Computed values

## B1 Er1 O5 Si1 (space group P2₁/c, monoclinic)
r²SCAN results
shear elastic modulus: 92 GPa
elastic modulus (E): 232 GPa

## Nb10 O23 (space group P1̄, triclinic)
r²SCAN results
remark: the magnetic order is undecided
net spin moment: 0.02 μ_B/atom

## SVPO (Ag₂VO₂(PO₄)) (space group C2/m, monoclinic)
HSE results
volume: 12.7 Å³/atom
observed: volume = 12.33 Å³/atom (diffraction)

## F28 Hg3 Sb4 Te4 (space group P1̄, triclinic)
HSE results
calculated E_gap: 0.51 eV

## Zr3SnB5 (space group P-3m1)
r²SCAN results
enthalpy of formation: -0.91 eV per atom

## F1 O27 S4 Tc1 Te7 (space group P1, triclinic)
r²SCAN+rVV10 results
bulk modulus B: 32 GPa

## layered LiTiO₂
r²SCAN results
remark: the magnetic order is undecided
net spin moment: 0.00 μ_B/atom

## Ge1 Rb2 Se4 Zn1 (space group I4̄2m, tetragonal)
HSEsol results
net spin moment: 0.00 μ_B/atom

## Cu1 Na1 Se1 (space group P6₃/mmc, hexagonal)
DD-r²SCANH with spin-orbit coupling results
E_g^dir − E_g (DD-r2SCANH): 0.00 eV

## Cs1 S5 Se4 (space group P1̄, triclinic)
r²SCAN+rVV10 results
E_hull (compound itself excluded from the hull): 81 meV per atom
cohesion energy: 2.89 eV per atom

## Bi1 La1 O4 (space group C2/c, monoclinic)
r²SCAN results
volume: 14.9 Å³/atom

## bismuth monotelluride (BiTe) (space group P3̄m1, trigonal), (0001) surface
r²SCAN+D4 results
work function Φ: 4.58 eV